PBEsol+D3(BJ) predicts that cubic ZnIn2S4 (Fd-3m) has a cell volume per atom of 21 Å³ per atom. When it is measured, the volume is 21.21 Å³/atom (diffraction).
DFT (PBEsol) gives ordered Sn0.4Ge0.6Se0.4Te0.6 (Cm) a cell volume per atom of 27 Å³ per atom.